1. Ta2AlCo5 (space group C222): PBEsol frequency of the lowest Γ-point optical mode (negative values denote imaginary frequencies) 86.45 cm⁻¹
2. LuTaO4 (space group Cmc21): r2SCAN atomic volume 13.0 Å^3/atom; vs measured: LuTaO4 (P2/c): volume 11.92 Å³/atom (diffraction)
3. TiTeSe (space group Cm): HSE06+D3(BJ) atomic volume 22.5 Å^3/atom
4. Heusler MnRh2Sn: optPBE-vdW net magnetic moment μ 1.18 Bohr magnetons per atom; vs measured: saturation moment per atom 0.775 μB (L21, spontaneous magnetisation at 4.2 or 5 K)